DFT results

Formula; Symmetry; Case; Theory; Remark; Result; experimental value
vanadium; P6/mmm; -; LDA; -; "DOS near EF (about ±0.2 eV) 1.120 states/eV per atom; average Fermi velocity 3.801 10⁵ m/s"; -
GaAl3As3Sb; P3m1; -1.2% biaxial strain in the (0001) plane; GFN1-xTB (tight binding); -; "E_strain 2.753 meV per atom; average of the two in-plane principal stresses (tension taken as positive) -1.617 GPa"; -
Tl2SBr6; Fm-3m; -; HSE06; -; "calculated density 5.404 g/cm^3; average nearest-neighbour interatomic distance 2.745 Å; unit cell dimension a 10.42 Å; average Br nearest-neighbor distance 2.476 Å"; -
C2H6Zn; P21/c; at 2 GPa; PET-OMat-S+D3(BJ) (machine-learned potential); -; volume per atom 8.3 Å^3/atom; -
Pt2B; P63/mmc; shear strain of +3.38% between the [0001] and [11-20] directions; r²SCAN; -; "DOS near EF (about ±0.2 eV) 0.543 states/eV per atom; E_strain -1.243 meV per atom; tangential stress -0.636 GPa"; -
Hg3CdSe2Te2; R3m; -; Stillinger-Weber (force field); -; lowest zone-center optical phonon frequency (negative if imaginary) 29.06 cm^-1; -
lithium hydrogen difluoride; R-3m; -; r²SCAN; -; formation energy from the elements -2.46 eV per atom; formation enthalpy = -938.05 kJ/mol
Zr3Pd4P4; I-42m; -; r²SCAN; without LO-TO splitting; maximum zone-center phonon frequency (no LO-TO splitting) 370 cm^-1; -
Zn2SSe; P3m1; -0.5% equibiaxial strain in (0001); PET-OMAD-S (machine-learned potential); -; "Tr(κL)/3 at room temperature 17.10 W m-1 K-1; in-plane (⊥ c) lattice thermal conductivity at room temperature 17.90 W m-1 K-1; lattice contribution to the c-axis thermal conductivity at room temperature 15.49 W m-1 K-1; average lattice thermal conductivity of the isotopically pure crystal at room temperature 17.89 W m-1 K-1"; -
Ti4AgInN2; P-6m2; -; PET-OMat-S (machine-learned potential); -; "c44 60.33 GPa; Poisson's ratio (Voigt–Reuss–Hill average) 0.267; longitudinal wave velocity of the polycrystalline aggregate 5.932 km/s; isotropic aggregate VS 3.347 km/s; Debye temperature from elastic wave velocities 458.0 K"; -
Al2SSe2; Cc; on the lattice of Ga2SSe2; PBEsol; -; static relative permittivity 9.5; -
Ir5Rh3; P4/mmm; -; HISS; -; DOS near EF (about ±0.2 eV) 0.677 states/eV per atom; -
Hf3Si3N8; R-3m; -; HISS+SOC; -; lowest zone-center optical phonon frequency (negative if imaginary) 127.5 cm^-1; -
CsCaP; P4/nmm; +0.5% equibiaxial strain in (001); r²SCAN; -; volume per atom 35.1 Å^3/atom; -
8H-silicon carbide; P63mc; ε_[1-100] = -3%, uniaxial; PBEsol; -; "lowest zone-center optical phonon frequency (negative if imaginary) 106.7 cm^-1; average ε∞ 7.136; isotropically averaged refractive index n(λ → ∞) 2.671"; "unstrained SiC (3C, F-43m): electronic permittivity = 6.52 (300 K); unstrained SiC (wurtzite, P63mc): refractive index = 2.648 (at 589.5 nm)"
Li3Ta2BiO9; P-3m1; -; vdW-DF-C09; doubtful: it includes the strain energy of another functional's geometry; formation energy from the elements -2.17 eV per atom; -
Ti8Ni2AgPd; I4/mmm; -; r²SCAN; -; "calculated density 6.380 g/cm^3; average nearest-neighbour interatomic distance 2.701 Å; unit cell dimension a 4.206 Å; cell parameter along the c axis 21.03 Å; mean bond length at the Pd site for 14-fold coordination 2.999 Å; mean bond length at the Ag site for 14-fold coordination 2.998 Å"; -
MoPd5; Cmmm; -; MACE-MPA-0 (machine-learned potential); -; lowest zone-center optical phonon frequency (negative if imaginary) 102.5 cm^-1; -
Ta4MoW5; P4/mmm; -; r²SCAN; -; lowest zone-center optical phonon frequency (negative if imaginary) 47.27 cm^-1; -
B6P5N; P-62m; -; r2SCAN+rVV10; -; volume per atom 16.1 Å^3/atom; -
Rb4AuI2Cl; P2/m; -; HISS; -; calculated Eg (direct) 3.971 eV; -
Sb2InGaS6; R3; -; revTPSS; -; hole effective mass (harmonic mean over directions) 0.628 m₀; -
bismuth tantalate; Cmc21; -; HSE06; -; calculated Eg (direct) 4.401 eV; BiTaO4 (P-1): band gap = 2.77 eV (powder, UV-visible diffuse reflectance)
Sr2CdO3; I4/mmm; under 4 GPa; HSE06; -; calculated Eg 3.01 eV; -
Ti2AgAl3; Cmmm; -0.75% biaxial strain in the (010) plane; r²SCAN; -; "maximum first-shell Ag–neighbour separation r_max 2.881 Å; strain along the (010) plane normal 0.566 %"; -
BaNiZn; P-6m2; -; r²SCAN; -; calculated Eg 0.00 eV; -
AlGa3P4; P3m1; -; r²SCAN; -; calculated Eg 1.75 eV; -
gallium(II) sulfide; Fmm2; -; LDA; without LO-TO splitting; maximum zone-center phonon frequency (no LO-TO splitting) 370 cm^-1; GaS (layered hexagonal, P63/mmc): highest zone-centre phonon = 359 cm⁻¹ (Raman spectroscopy)
MgCdZn4Se2Te4; C222; -; r²SCAN; -; volume per atom 28.3 Å^3/atom; -
KNi2Se2; I4/mmm; under 4 GPa; PBEsol; -; ρλ along the c-axis 26.71 10⁻¹⁶ Ω m²; -
HfTaIn4; P4/mmm; -; PBEsol; -; volume per atom 21.8 Å^3/atom; -
Ta2Al3In; Fmmm; -; optB88-vdW; -; DOS near EF (about ±0.2 eV) 0.598 states/eV per atom; -